Q: What does DFT-PBEsol give for MoGeSi [I4mm]?
A: The electronic DOS in a window of about ±0.2 eV centered on the Fermi energy is 0.123 states/eV per atom, the Hill-averaged shear modulus GH is 168.2 GPa, the VRH Young's modulus is 393.5 GPa, the c11 is 379.8 GPa, the c12 is 112.1 GPa and the c13 is 92.67 GPa.

Task: estimate the DFT-PBEsol result for the (11-20) facet of MoGeC2 [P3m1] (8.0 Å thin film).
Answer: E_surf 2.04 J m⁻²

Q: What does DFT-PBEsol give for the Zn_Pt defect (site 2 of 2) in Pt3Ta [Pmmn] (doped with 4.17% zinc)?
A: The electronic DOS in a window of about ±0.4 eV centered on the Fermi energy is 0.490 states/eV per atom.

When Sn (I4/mmm) is measured, the volume is 29.51 Å³/atom (diffraction).
Q: What does DFT-PBEsol give for bct Sn [I4/mmm]?
A: The cell volume per atom is 26.3 Å^3/atom.